Calculations on the (11-20) surface of HgZn4STe4 in R3m (6.4 Å film) with EV93 yield a VBM depth below vacuum of 5.0 eV.
With r2SCAN meta-GGA, we obtain for a neutral v_{Cd} center (next to 4 Te) in Mg3Cd3STe5 in P3m1 (48-atom cell, from the pure elements) (remark: doubtful) a formation energy E_f of 2.9 eV.
Calculations on the (100) surface of Ba4SbTe2Br in I4/mmm (13.8 Å film) with SCAN yield a calculated direct gap E_g,dir of 1.017 eV.
Calculations on a neutral Sn_{Si} center (3-fold site) in GeSi2C2Sn in P6_3mc (36-atom cell) with r2SCAN+SOC yield a D(E) averaged from about 0.4 eV below to about 0.4 eV above E_F of 0.121 states/eV per atom.
With HSE06 hybrid DFT, we obtain for a neutral O_{i} center in Rb2Ti6O13 in C2/m (42-atom cell) a calculated width of the largest electronic gap close to E_F of 4.371 eV and a calculated energy gap between occupied and unoccupied states of 4.371 eV.
With HSE06 hybrid DFT, we obtain for a neutral v_{Ca} center in CaZn2AlSi in I-4m2 (25-atom cell) a D(E) averaged from about 0.4 eV below to about 0.4 eV above E_F of 0.224 states/eV per atom.
Calculations on Hf2PdCu2 in P4/mbm with DFT (PBEsol) (remark: without LO-TO splitting) yield a highest Γ-point phonon frequency of 273 cm⁻¹.
With rigid-ion Morse (force field), we obtain for Ba2Sn3O8 in C2/m an atomic volume of 16 Å^3/atom.
As measured, CuSeO3 (monoclinic, P21/c) has an ordered moment of 0.73 μB (for Cu, 1.5 K, neutron diffraction). With PBEsol+D3(BJ), we obtain for perovskite CuSeO3 in Pnma a max. atomic spin moment m_s of 0.590 μB.
Calculations on the (010) surface of CoCu7 in P21/m (6.2 Å film) with HSE06 hybrid DFT yield a D(E) averaged from about 0.2 eV below to about 0.2 eV above E_F of 0.259 states/eV per atom and a spin polarization around the Fermi energy of -7.64 %.
With r2SCAN meta-GGA, we obtain for the (100) surface of EuZnSbF in P4/nmm (8.5 Å film) a max. atomic spin moment m_s of 6.585 μB.
With r2SCAN+rVV10, we obtain for a neutral Co vacancy (site 1 of 3) in Ru2RhCo3Al6 in Pm (36-atom cell) a D(E) averaged from about 0.4 eV below to about 0.4 eV above E_F of 0.351 states/eV per atom.